Crystal, Symmetry, System, Method, Remark, Result, experiment
Au5Y, "F-43m, no. 216", -, DFT (PBEsol), -, Poisson's ratio (Hill) 0.382; longitudinal wave speed cL in a polycrystal 3.519 km/s; transverse sound velocity vt of the polycrystalline aggregate 1.537 km/s; Debye temperature from elastic constants 194.0 K, -
Zn8Ni, "I4/mmm, no. 139", -, DFT (r2SCAN), -, softest optical mode frequency at q = 0 (negative if unstable) 104.7 cm^-1, -
Al2CS, "P-4m2, no. 115", -, PBE0, -, "computed direct gap Eg,dir 2.919 eV", -
Ga5As4Bi, "Imm2, no. 44", -, DFT (r2SCAN), -, softest optical mode frequency at q = 0 (negative if unstable) 41.06 cm^-1, -
Al2NP, R3m, at 5 GPa, DFT-LDA, -, cell volume per atom 14.1 A^3/atom, -
AlMoNbTi, "P4mm, no. 99", shear strain of +1.8% between the [001] and [110] directions, DFT (PBEsol), -, softest optical mode frequency at q = 0 (negative if unstable) 156.4 cm^-1, -
Sr2H3Br, "P-3m1, no. 164", -, hybrid DFT (HSE06), -, heat of formation -1.07 eV per atom, -
MgCaSe2, "R-3m, no. 166", -, DFT (r2SCAN), -, electron band mass 0.43 m₀, -
La3Te2O, C2/m, -, r2SCAN+rVV10, -, DOS within ~0.4 eV of EF 0.461 states/eV per atom, -
NiLiHf, "I4mm, no. 107", -, DFT (PBEsol), -, "elastic stiffness constant C13 52.78 GPa; elastic stiffness constant C33 103.3 GPa; elastic stiffness constant C44 32.50 GPa; orientationally averaged unscreened plasma frequency 3.705 eV; Drude ħω_p (ab-plane component) 3.867 eV; ħω_p,c 3.356 eV", -
VSe, P63/mmc, -1% uniaxial strain along [0001], MACE-MPA-0 (machine-learned potential), not the ground state; without LO-TO splitting, highest optical phonon frequency at Γ 206 cm^-1, -
Co3SrBaO5, "Amm2, no. 38", -, DFT (PBEsol), -, cell volume per atom 13.4 A^3/atom, -
Al6GaP3As4, "C2/m, no. 12", -, DFT (r2SCAN), -, Debye temperature from elastic constants 409.0 K, -
Zn2CdBe2Te5, "R3m, no. 160", -, hybrid DFT (HSE06), -, electron band mass 0.15 m₀, -
PbLi3, "Fm-3m, no. 225", pressurized to 3 GPa, r2SCAN+D3(BJ), -, cell volume per atom 16.2 A^3/atom, PbLi3 (Fm-3m) at ambient pressure: volume 18.69 Å³/atom (diffraction)
GaAl3N3As, Pm, -, rMS-RPBEl, -, cell volume per atom 13.4 A^3/atom, -